DFT results

With SevenNet-l3i5 (machine-learned potential), we obtain for Cr4CuTe8 (F-43m) a volume of 25.9 A^3/atom.

With MACE-MPA-0 (machine-learned potential), we obtain for Cu3Au-type Pd3Mn a volume of 15.4 A^3/atom. Experimentally, Pd3Mn (I4/mmm) has a volume of 14.83 Å³/atom (diffraction).

Calculations on Ti4GeN2O (Amm2) with HSEsol yield a volume of 10.9 A^3/atom.

With PBEsol, we obtain for NiCrSrP2 (I-4m2, no. 119) a volume of 16.7 A^3/atom.

Calculations on radium telluride (Fm-3m, no. 225) with HSEsol+SOC yield a volume of 45.7 A^3/atom.

With LDA, we obtain for YLiS2 (I4_1/amd, no. 141) a volume of 19.2 A^3/atom.

With PET-OMat-S (machine-learned potential), we obtain for PdRh (P3m1, no. 156) a volume of 14.7 A^3/atom.

Calculations on SnHgCu2Se2Te2 (Fmm2, no. 42) with MACE-MPA-0 (machine-learned potential) yield a volume of 28.4 A^3/atom.